Formula, Space group, System, lab value, Theory, Remark, Result
CdHgSeTe, I-4m2, -, -, Stillinger-Weber (force field), -, lowest zone-centre optic mode frequency (negative when imaginary) 45.51 cm⁻¹
GeO4Sn3, P4mm, -, -, SevenNet-l3i5 (machine-learned potential), doubtful: it includes the strain energy of another functional's geometry, formation energy -1.18 eV atom⁻¹
BN, P6_3/mmc, -, -, non-SCC DFTB (tight binding), -, energy difference ΔE with respect to the wurtzite phase 2066 meV atom⁻¹
A15 V3Ge, Pm-3n, -, "formation enthalpy -141.2 kJ/mol (cubic, 298 K)", DFT (PBEsol), doubtful: it includes the strain energy of another functional's geometry, formation energy -0.34 eV atom⁻¹
Rh, Fm-3m, at 2.5 GPa, Rh (Fm-3m) at ambient pressure: volume 13.75 Å³/atom (diffraction), r2SCAN meta-GGA, -, average volume per atom 13.8 Å^3/atom
GeMg2O6Sn, R3, -, -, DFT (PBE), without LO-TO splitting, highest optical phonon frequency at Γ 630 cm⁻¹
HgZnSeTe, P3m1, -, -, Stillinger-Weber (force field), without LO-TO splitting, highest optical phonon frequency at Γ 291 cm⁻¹
beta-Hg2MoO4, -, -, -, r2SCAN+D3(BJ), -, mh* (harmonic average over directions) 0.878 m_0
Fe2O5Ti, Cmcm, (100)-plane biaxial strain: +1.5%, -, DFT (PBEsol), -, longest Ti–neighbour distance in the first coordination sphere 2.098 Å; lattice strain Δd/d0 of the (100) planes -1.521 %
Ga2Y, P6/mmm, -, "a = 4.217, c = 4.111 Å (diffraction)", DFT (PBEsol), -, a 4.161 Å; c 4.045 Å; ρ_calc 6.251 g/cm³; mean nearest-neighbor separation 2.648 Å
HfO3Sr, Amm2, -, "HfO3Sr (Pnma): band gap 6.1 eV (film, spectroscopic ellipsometry)", HSE03, -, computed minimum direct band gap 5.394 eV
Al2HfO6Sr, Imm2, "+3% equibiaxial strain in (100), other strain components zero", -, DFT (PBE), -, ΔE vs. the undeformed cell 22.57 meV atom⁻¹; avg. in-plane stress (+ = tension) 10.89 GPa
CdHgSSe, P3m1, "+1.5% strain along the [11-20] axis, no transverse cell relaxation", -, PET-OMat-S (machine-learned potential), -, lowest zone-centre optic mode frequency (negative when imaginary) 32.05 cm⁻¹
LaOs3Pb2, P6/mmm, at a pressure of 3 GPa, -, TPSS, -, N(E) within ~0.2 eV of EF 1.218 states/eV per atom
ZrAg2, I4/mmm, -, -, SCAN, -, N(E) within ~0.2 eV of EF 0.506 states/eV per atom; mean Fermi velocity ⟨vF⟩ 2.591 10⁵ m/s
Co2FP, R-3m, at a pressure of 2 GPa, -, DFT (PBE), -, N(E) within ~0.2 eV of EF 0.698 states/eV per atom; mean Fermi velocity ⟨vF⟩ 2.684 10⁵ m/s
Ge2HfO6Ti, Fm-3m, -, -, DFT (PBEsol), -, average volume per atom 12.4 Å^3/atom
Mg2O3Zn, P-6m2, (0001)-plane biaxial strain: +1%, -, HSE06@PBE, -, computed minimum direct band gap 4.259 eV
NaLiC2, Imm2, "+3% biaxial strain in the (010) plane, other dimensions held", -, PET-OMAD-S (machine-learned potential), -, lowest zone-centre optic mode frequency (negative when imaginary) 154.2 cm⁻¹
EuGe2-type CaSi2, P-3m1, -, volume 22.25 Å³/atom (diffraction), DFT-LDA, -, average volume per atom 20.3 Å^3/atom
MgNa2Sn, P6_3/mmc, "+3% equibiaxial strain in (0001), other strain components zero", -, DFT (PBEsol), -, computed band gap 0.00 eV
Cl2Mn, P-3m1, same cell size and shape as TiCl2, -, DFT (PBEsol), -, computed band gap 0.77 eV
MoN, P-62m, -, MoN (phase not stated): formation enthalpy -0.369 eV/atom, DFT-LDA, doubtful: it includes the strain energy of another functional's geometry, formation energy -0.79 eV atom⁻¹
HfO6Zr2, P-3m1, -, -, optB86b-vdW, doubtful: it includes the strain energy of another functional's geometry, formation energy -3.69 eV atom⁻¹